Calculated properties

orthorhombic ordered PbMgS$_{1.5}$Se$_{0.5}$ (Pmm2, orthorhombic) was studied in TM, where its atomic volume equals 29 A^3/atom.

Within r²SCAN, cubic Ag$_3$SO$_4$F (P$\bar{4}$3m, cubic) is found to have an atomic volume of 14 A^3/atom.

hexagonal W$_2$RuAl$_3$ (P6$_3$/mmc, hexagonal) was studied in r²SCAN, where its theoretical density equals 10.62 g/cm³, its mean nearest-neighbour (NN) spacing equals 2.529 Å, its a-axis lattice constant equals 5.071 Å, its c-axis length equals 7.716 Å and its mean distance between the tungsten site and the 16 closest atoms equals 2.937 Å.

Within BLYP, trigonal CoCu$_2$In$_2$ (P3m1, trigonal) (remark: doubtful) is found to have a maximum local spin moment of 0.871 μ_B.

Sc3AlN4 (I4/mmm) (at 5 GPa) was studied in GGA-PBEsol (remark: without LO-TO splitting), where its highest phonon wavenumber at q = 0 (without LO–TO splitting) equals 613 cm-1.

Within LDA, rhombohedral ordered Cd$_{0.8}$Mg$_{0.2}$S$_{0.6}$Te$_{0.4}$ (R3m, rhombohedral) is found to have an atomic volume of 27 A^3/atom.

Within GFN1-xTB (tight binding), beta-Ga$_2$O$_3$ (-1% strain applied along the [010] axis) is found to have an atomic volume of 11 A^3/atom. Measurements on unstrained Ga2O3 (C2/m) find a volume of 10.44 Å³/atom (273 K, diffraction).

Within r²SCAN, orthorhombic TiNb$_2$Mo$_3$ (Cmm2, orthorhombic) (ε$_{biax}$ = +1.2% in the (100) plane) is found to have a min. optical phonon freq. at Γ (imag. as negative) of 64.65 cm-1.